DFT results

1. indium monosulfide (InS) (Pnnm, orthorhombic), +2.25% shear, axes [010] and [100]: r2SCANh computed minimum direct band gap 2.660 eV, optical transition energy (median) 5.293 eV [observed: unstrained InS (Pnnm): smallest direct gap = 2.45 eV (single crystal, 290 K, electroreflectance)]
2. Ni2VTaO6 (R3): HSE12 computed VBM–CBM gap 3.90 eV
3. BaGe2As2 (P42mc, tetragonal): HSE06 hybrid DFT ΔE_f -0.60 eV/atom
4. Sn3Si3N8 (R3, rhombohedral): r2SCAN meta-GGA computed minimum direct band gap 1.981 eV
5. Mg2Zn3S2Se3 (Imm2, orthorhombic): GGA-PBEsol K_0 62 GPa
6. CsNiRhCl6 (P-31m), +1.5% shear strain between [11-20] and [1-100]: MACE-MPA-0 (machine-learned potential) total energy per atom referenced to zero strain 0.266 meV atom⁻¹, τ 0.187 GPa
7. La3Rh4Ge4 (Immm, orthorhombic), +3% equibiaxial strain in (001): AM05 average DOS within approximately ±0.4 eV of the Fermi level 0.672 states/eV per atom
8. YIrAl (P-62m, hexagonal): N12 ΔE_f -0.89 eV/atom
9. URu2Si2 (I4/mmm, tetragonal): GGA-PBEsol (remark: not the ground state) average DOS within approximately ±0.4 eV of the Fermi level 1.417 states/eV per atom, largest local spin magnetic moment μ_spin 0.729 μ_B [observed: ordered moment = 0.03 μB (CeCu2Si2 type, for U)]
10. Zr4Se3S (C2): GGA-PBEsol ΔE_f -1.54 eV/atom
11. Mg2Cd2Zn3S7 (Cm): r2SCAN meta-GGA volume 22.0 A^3/atom
12. WPt2Co (Cmcm, orthorhombic), P = 4 GPa: EAM (force field) volume 14.4 A^3/atom
13. Sc6CuTeSe (P-62m): HSE06 hybrid DFT average DOS within approximately ±0.4 eV of the Fermi level 0.715 states/eV per atom
14. HfZrSnSe6 (P3m1, trigonal), P = 1.5 GPa: GGA-PBEsol (V − V_0)/V_0 -2.688 %
15. Ba4PtOI2 (P2/m, monoclinic): GGA-PBEsol average DOS within approximately ±0.2 eV of the Fermi level 0.493 states/eV per atom
16. CsMg4SbAs2 (P4/mmm): GGA-PBEsol (remark: doubtful) electron effective mass 0.18 m0
17. RbCuF6 (R-3m, rhombohedral): GGA-PBEsol volume 15.2 A^3/atom
18. VFeNi4 (Cmmm): GGA-PBEsol (remark: doubtful) total magnetic moment per atom 0.00 μB/atom
19. Cd4SSe2Te (P-4m2, tetragonal), +1% [001] uniaxial strain: HSE06 hybrid DFT mean lateral strain ε_lat -0.404 %
20. LaPdAl (P-6m2, hexagonal): optB88-vdW ΔE_f -0.75 eV/atom
21. Pt5S8Se2 (P-3m1): HSE06+D3 unit-cell parameter a 3.563 Å, length of lattice vector c 26.13 Å, ρ_calc 8.033 g cm⁻³, mean NN distance 2.396 Å, shortest Pt–X distance (X in the first shell) 2.377 Å, longest Pt bond length in the first coordination shell 2.469 Å
22. Sr2Bi2O2Se3 (C2/m, monoclinic), -3% equibiaxial strain in (001): HSE06 hybrid DFT computed minimum direct band gap 1.942 eV, total energy per atom referenced to zero strain 14.40 meV atom⁻¹, ⟨σ_∥⟩ (tension positive) -3.199 GPa
23. PtPdNi2SiGe3 (Pm, monoclinic), -0.8% [001] uniaxial strain: GGA-PBEsol computed VBM–CBM gap 0.00 eV
24. Rb2PbCd2Se4 (C2/m, monoclinic): r2SCAN meta-GGA volume 31.6 A^3/atom